DFT results

Within GGA-PBEsol, a neutral Ca-site vacancy (VCa) in cubic CaLa₃Se₄ (calcium lanthanum selenide) (Pm3̄m) (32 atoms per supercell, pure elements as reference) is found to have an energy of formation of 1.74 eV.

Within HSE, a (112̄0) thin film of Sr₂AsI (around 9 Å in thickness, indices relative to the ordered structure's axes) is found to have a CBM depth below vacuum of 2.10 eV.

Within MACE-MPA-0 (machine-learned potential), a S-on-Sb substitution (SSb) in monoclinic In₇As₅Sb₂ (C2/m) (1 in every 4 substituted) is found to have a substitution energy of -1.15 eV.

Within WC, monoclinic iron difluoride (110) (C2/m) (slab thickness = 9.2 Å) (remark: not the ground state; doubtful: it includes the strain energy of another functional's geometry) is found to have a surface formation energy of 0.36 J m-2.

A (001) thin film of MgAs₂ (magnesium arsenide) (approximately 8 Å thick, with P on the outermost As sites) was studied in optB88-vdW, where its CBM depth below vacuum equals 3.59 eV.

monoclinic Ba₃ZnHgP₄ (barium zinc mercury phosphide) (Cm) was studied in GGA-PBEsol, where its K0 equals 51 GPa.

rhombohedral Sc₄HfN₄ (scandium hafnium nitride) (R3̄m) was studied in r²SCAN, where its softest optical mode frequency at q = 0 (negative if unstable) equals 99.81 cm-1.

A P-on-As substitution (PAs) in tetragonal Cs₂SrCdAs₂ (cesium strontium cadmium arsenide) (P4̄m2) (1 in every 16 substituted) was studied in PBEsol+D3(BJ) (remark: doubtful: it includes the strain energy of another functional's geometry), where its substitution energy equals 0.25 eV.

monoclinic YBiO₄ (yttrium bismuth oxide) (C2/c) was studied in r²SCAN, where its ΔEf equals -2.21 eV per atom.

Within r²SCAN, a Se-on-B substitution (SeB) in tetragonal Ta₃B₂ (tantalum boride) (P4/mbm) (1 in every 12 substituted) is found to have an average DOS within approximately ±0.4 eV of the Fermi level of 0.236 states/eV per atom.

Within SCAN, cubic SrCaSn intermetallic (F4̄3m) (remark: doubtful: it includes the strain energy of another functional's geometry) is found to have a ΔEf of -0.70 eV per atom.

A (001) thin film of TaPt₂ intermetallic (slab thickness of about 10 Å) was studied in BEEF-vdW, where its theoretical electronic band gap equals 0.00 eV.

Within DFT-LDA, tetragonal SrPdAuSn₂ intermetallic (P4/nmm) is found to have a theoretical electronic band gap of 0.00 eV.

Within BLYP, the (110) face of tetragonal Nb₅Se₄ (niobium selenide) (I4/m) (slab thickness = 7.0 Å) is found to have a theoretical electronic band gap of 0.00 eV. Experiment gives bulk Nb5Se4 (I4/m) a band gap of 0 eV (a metal, no gap).

Within GGA-PBEsol, tetragonal LaIr₂GeSi (100) (I4mm) (slab thickness = 8.3 Å) is found to have an average DOS within approximately ±0.2 eV of the Fermi level of 0.504 states/eV per atom.

Within optB86b-vdW, monoclinic RbO₂F₂ (010) (C2/m) (slab thickness = 8.8 Å) is found to have a theoretical electronic band gap of 0.79 eV.